Na₇HgCd in No. 22
functional: r²SCAN
calculated bandgap: 0.00 eV

NaSnAs in No. 29
functional: HSE
calculated bandgap: 0.92 eV
expt.: NaSnAs (P63mc): band gap = 0.65 eV (powder, diffuse reflectance)

lithium orthoniobate in No. 217
functional: HSE
calculated bandgap: 5.52 eV

Li₆MgBr₆Cl₂ in No. 160
functional: r²SCAN
volumetric mass density: 3.24 g/cc
cohesion energy: 3.26 eV/atom

YCd₂ in No. 191
functional: GGA-PBEsol
net magnetization: 0.00 μB/atom

lautite (CuAsS) in Pnma
functional: LAK
calculated LAK direct–fundamental gap difference: 0.32 eV

MoI4F2 in I4/mmm
functional: r²SCAN
spectral width of the transparent region above the lowest plasmon frequency: 0.00 eV
energy width of the hyperbolic regime: 0.47 eV
CIE 1976 a,b chroma: 22
CIELAB lightness: 56
color coordinate a*: -3
b* value: 22

ZrICl₄ in No. 15
functional: optB86b-vdW
net magnetization: 0.00 μB/atom

Ru2Ir7C in P-3m1
functional: r²SCAN
E_form: 0.14 eV/atom

A15 Ti3Hg in Pm-3n
functional: r2SCAN, from the optical spectrum
intraband plasma frequency: 2.52 eV

InGa₂AlSe₄ in No. 156
functional: rev-vdW-DF2
E_form: -0.57 eV/atom

cesium tin chloride in No. 160
functional: r2SCAN+rVV10
volumetric mass density: 3.50 g/cc
cohesion energy: 3.33 eV/atom
expt.: CsSnCl3 (monoclinic, P21/c): density = 3.46 g/cm³ (single crystal, X-ray density)